CaMg6B2 (space group P3m1) / PBEsol / cell volume per atom 19.1 Å³/atom
HgCd2S3 (space group P3m1) / r2SCAN+rVV10 / cell volume per atom 25.8 Å³/atom
Cs2AlH5 (space group P4/mmm) / r2SCAN / cell volume per atom 19.9 Å³/atom
NH4AgMoS4 (space group I-4) / r2SCAN+rVV10 / cell volume per atom 16.4 Å³/atom
TaNbO2Cl4 (space group P-1) / r2SCAN+rVV10 / cell volume per atom 19.9 Å³/atom
CsCo2S2 (space group I4/mmm) / r2SCAN / cell volume per atom 20.8 Å³/atom
SrSiO3 (space group Pm-3m) / r2SCAN / cell volume per atom 9.8 Å³/atom; vs lab value: SrSiO3 (C2/c): volume = 14.92 Å³/atom (293 K, diffraction)
trigonal BaSi2 (space group P-3m1) / r2SCAN / cell volume per atom 25.5 Å³/atom; vs lab value: volume = 25.20 Å³/atom (diffraction)
Ba2PbHfO6 (space group R-3) / r2SCAN / cell volume per atom 15.1 Å³/atom
MgS2 (space group Pnnm) / r2SCAN / cell volume per atom 19.4 Å³/atom
Na3BO3 (space group P21/c) / PBEsol / cell volume per atom 12.0 Å³/atom; vs lab value: volume = 12.18 Å³/atom (diffraction)
Li2PdAg2 (space group R-3m) / r2SCAN / cell volume per atom 15.4 Å³/atom